Simulation summary

Task: estimate the vdW-DF3-opt2 result for ordered MgSi0.5Ge0.5As2 [I-4].
Answer: formation energy -0.28 eV per atom

Task: estimate the r²SCAN result for L12 MnNi3.
Answer: volume 11.2 Å³ per atom
As measured, MnNi3 (Pm-3m) has a volume of 11.60 Å³/atom (diffraction).

Q: What does N12 give for Ti2MoPd [P4/mmm]?
A: The resistivity times mean free path, ρλ (in the basal plane) is 11.19 10⁻¹⁶ Ω m² and the resistivity times mean free path, ρλ (along c) is 16.36 10⁻¹⁶ Ω m².

Q: What does HSE06 give for HfPdAgIn [F-43m] (remark: without LO-TO splitting)?
A: The highest zone-center phonon is 144 cm⁻¹.

Task: estimate the GGA-PBEsol result for GaVO4 [Cmcm] (remark: without LO-TO splitting).
Answer: highest zone-center phonon 947 cm⁻¹

Q: What does GGA-PBEsol give for ordered Hf0.5Ti0.5Pd3Zn2 [I4/mmm]?
A: The transverse speed of sound in a polycrystal is 2.182 km/s and the elastic Debye temperature is 300.0 K.

Q: What does HSE06 give for V4Mo [R-3m] (at 8 GPa) (remark: doubtful: the k-mesh, or the interpolation on it, may be too coarse; without LO-TO splitting)?
A: The highest zone-center phonon is 284 cm⁻¹.

Q: What does GGA-PBEsol give for In3PS3 [Cm]?
A: The lowest optical phonon at the zone centre (negative if imaginary) is 34.60 cm⁻¹.

Task: estimate the r2SCAN+D3(BJ) result for ordered GaSbTe2.5Se0.5 [Cm].
Answer: volume 32.4 Å³ per atom

Task: estimate the MACE-MPA-0 (machine-learned potential) result for TiV [Pm-3m] (remark: not the ground state).
Answer: formation energy 0.11 eV per atom

Task: estimate the r²SCAN result for Hf2TaRu [P4/mmm].
Answer: formation energy -0.35 eV per atom

Task: estimate the HSE06 result for PdPtF6 [R-3] (remark: doubtful: it relaxed to a cell whose proportions differ from the given one's by over 8%).
Answer: density of states within about 0.2 eV of the Fermi level 0.560 states/eV per atom

Q: What does r2SCAN+SOC give for ordered Sc0.5In0.25Ga0.25N [C2/m]?
A: The formation energy is -1.07 eV per atom.

Q: What does r²SCAN give for Cu2HgSnSe2Te2 [Fmm2]?
A: The lattice constant a is 8.580 Å, the lattice constant b is 8.600 Å, the lattice constant c is 11.90 Å, the density is 6.500 g/cm³ and the mean distance to the nearest neighbour is 2.533 Å.

Q: What does MGGAC give for FePtNi10 [C2/m] (-2.4% uniaxial strain along [010])?
A: The magnetic moment is 0.92 μB per atom.

Q: What does SevenNet-0 (machine-learned potential) give for FeMg2 [Cmcm] (remark: without LO-TO splitting)?
A: The highest zone-center phonon is 308 cm⁻¹.